MS-B86bl gives MgGe2 (space group No. 166) a V/N of 21.0 A^3/atom.
r2SCAN+rVV10 predicts that Ga2B2N3Sb (space group No. 156) has a V/N of 13.6 A^3/atom.
MACE-MPA-0 (machine-learned potential) predicts that Bi3O4I (space group No. 123) has a V/N of 20.0 A^3/atom.
EAM (force field) gives Ta7W (space group C2/m) a V/N of 17.7 A^3/atom.
r2SCAN+rVV10 predicts that PtWS4 (space group No. 166) has a V/N of 19.3 A^3/atom.
DFT-PBEsol predicts that YSn2 (space group Cmcm) (-1.2% biaxial strain in the (001) plane) has a V/N of 24.9 A^3/atom.
DFT-r2SCAN predicts that ZrPtSi (space group No. 62) ([100] axis strained uniaxially by +1.2%) has a V/N of 16.4 A^3/atom. Experimentally, unstrained ZrPtSi (Pnma) has a volume of 16.17 Å³/atom (295 K, diffraction).
PBEsol+U gives ErOs2 (space group No. 227) a V/N of 17.3 A^3/atom.
HSE03 gives Y2W (space group No. 139) a V/N of 26.5 A^3/atom.
PET-OMAD-S (machine-learned potential) gives SrCuPb (space group No. 194) (remark: doubtful: it relaxed to a cell whose proportions differ from the given one's by over 8%) a V/N of 27.3 A^3/atom.
rev-vdW-DF2 gives cinnabar-type mercury oxide a V/N of 16.6 A^3/atom. In experiments on HgO (Imm2), the volume is 16.13 Å³/atom (diffraction).
rev-vdW-DF2 gives Mo3VSe4Te4 (space group No. 6) ([010] axis strained uniaxially by -3%) a V/N of 22.6 A^3/atom.
DFT-r2SCAN predicts that Ru3CuGa4 (space group No. 166) has a V/N of 13.4 A^3/atom.
DFT-PBEsol gives CrPt2Cd (space group No. 123) ([110] axis strained uniaxially by -1.2%) a V/N of 15.0 A^3/atom.
DFT-r2SCAN predicts that MgZnS2 (space group No. 6) has a V/N of 21.0 A^3/atom.
SOGGA gives RuPd5 (space group No. 12) ([100] axis strained uniaxially by +1.6%) a V/N of 14.2 A^3/atom.
MACE-MPA-0 (machine-learned potential) predicts that InB4P4Sb (space group Imm2) has a V/N of 15.3 A^3/atom.
PET-OMAD-S (machine-learned potential) gives La2OsRhSi4 (space group No. 38) a V/N of 18.5 A^3/atom.
DFT-r2SCAN predicts that Rh2NiCuAl4 (space group No. 38) has a V/N of 12.8 A^3/atom.
rVV10 predicts that C6Cl4O2 (space group P21/c) (+1.5% biaxial strain in the (001) plane) has a V/N of 16.5 A^3/atom. As measured, unstrained C6Cl4O2 (P21/c) has a volume of 17.01 Å³/atom (100 K, diffraction).
PET-OMat-S (machine-learned potential) gives Ti6CrWFe4 (space group No. 139) a V/N of 13.7 A^3/atom.
DFT-HSE06 gives Ag7Ga (space group No. 69) a V/N of 17.5 A^3/atom.
r2SCAN+D3(BJ) gives Ca3CuN2O (space group P4/mmm) (+1% uniaxial strain along [001]) a V/N of 14.7 A^3/atom.
MACE-MPA-0 (machine-learned potential) gives Ti3CoPd2Ge3 (space group No. 38) a V/N of 15.1 A^3/atom.
DFT (LDA) gives H2Mn2O3 (space group No. 164) (remark: not the ground state) a V/N of 8.3 A^3/atom.
r2SCAN+rVV10 gives Mo3WTe8 (space group No. 44) (+1.5% biaxial strain parallel to (010)) a V/N of 26.4 A^3/atom.
PET-OMAD-S (machine-learned potential) gives TiNbGe2Si2 (space group No. 5) ([010] axis strained uniaxially by -2.4%) a V/N of 14.6 A^3/atom.
vdW-DF3-opt1 predicts that Mg6SnSiNF (space group No. 216) ([111] axis strained uniaxially by -0.8%) has a V/N of 16.3 A^3/atom.
optPBE-vdW gives TeP2O6F2 (space group P-3) a V/N of 14.6 A^3/atom.
MACE-MPA-0 (machine-learned potential) gives ScZrP2 (space group Fd-3m) a V/N of 18.3 A^3/atom.
r2SCAN+D3(BJ) predicts that ReTi2S2Se4 (space group P3m1) has a V/N of 21.3 A^3/atom.
rVV10 gives C22H12O4 (space group No. 2) (remark: doubtful: the cell isn't fully relaxed) a V/N of 9.7 A^3/atom.